Calculated properties

When Na4H2O2BrCl (space group Pm) (-1% uniaxial strain along [010]) is calculated with PBEsol, the computed band-gap energy is 3.48 eV.

When LuRhAu2 (space group P4/mmm) is calculated with HSE06, the min. optical phonon freq. at Γ (imag. as negative) is 95.37 cm⁻¹.

We ran PET-OMAD-S+D3(BJ) (machine-learned potential) on Ag2In2Se3Te (space group C2) and found that its G_VRH is 12.61 GPa, its Young's modulus (Voigt–Reuss–Hill average) is 34.99 GPa, its ν (Hill average) is 0.387, its longitudinal wave velocity of the polycrystalline aggregate is 3.357 km s⁻¹, its shear sound speed (polycrystalline) is 1.440 km s⁻¹ and its Θ_D (elastic) is 160.2 K.

When BaIn2Ga2 (space group I4/mmm) (at 4 GPa) is calculated with AM05, the volume is 23.6 Å³ per atom.

When RhClIBr (space group C2, no. 5) is calculated with optB88-vdW, the B_0 is 22 GPa.

We ran PBE0-1/3+SOC on cesium hexafluoroaurate(V) (CsAuF6) (space group R-3m, no. 166) (+1% biaxial strain in (0001), no Poisson relaxation) (remark: without LO-TO splitting) and found that its maximum zone-center phonon frequency (no LO-TO splitting) is 655 cm⁻¹. Measurements on unstrained CsAuF6 (R-3) find a highest zone-centre phonon of 640 cm⁻¹ (powder, infrared absorption).

We ran LDA on ordered Ga0.5Al0.5N (space group P4/nmm, no. 129) (+1.5% shear, axes [110] and [001]) and found that its computed E_g (direct) is 2.048 eV.

We ran PBEsol on NbIr3 (space group R-3m, no. 166) and found that its B_0 is 349 GPa.

When CaMgAgY (space group F-43m) (+3.6% uniaxial strain along [110], other dimensions held) is calculated with HSE06, the electronic density of states near the Fermi level (within about 0.2 eV) is 0.656 states/eV per atom, the mean Fermi speed is 5.478 10⁵ m/s, the ΔE vs. the undeformed cell is 7.362 meV/atom and the uniaxial tensile stress (negative in compression) is 2.393 GPa.

We ran HSE06 on NbAgCo3Ni (space group R3m) (+1.5% biaxial strain in the (0001) plane) and found that its computed band-gap energy is 0.00 eV.

When NaAg2GaCl6 (space group R3, no. 146) (at the lattice parameters of NaAg2InCl6) is calculated with r²SCAN, the min. optical phonon freq. at Γ (imag. as negative) is 33.01 cm⁻¹.

When K2NiF4-type distrontium titanate is calculated with HSE06, the computed E_g (direct) is 3.744 eV.

We ran BEEF-vdW on NbCrCo (space group Imma, no. 74) (at 6 GPa) and found that its computed band-gap energy is 0.00 eV.

When FrGe2F5 (space group I4/mmm, no. 139) is calculated with MS0, the computed band-gap energy is 2.92 eV.

When Heusler ZrAu2In is calculated with WC (remark: without LO-TO splitting), the maximum zone-center phonon frequency (no LO-TO splitting) is 143 cm⁻¹.

When ordered In0.25Ga0.75Sb (space group Cm, no. 8) is calculated with r²SCAN+D4+SOC, the computed band-gap energy is 0.00 eV. Measurements on In0.25Ga0.75Sb (alloy, F-43m) find a band gap of 0.5 eV (polycrystal, 300 K, electrical and optical).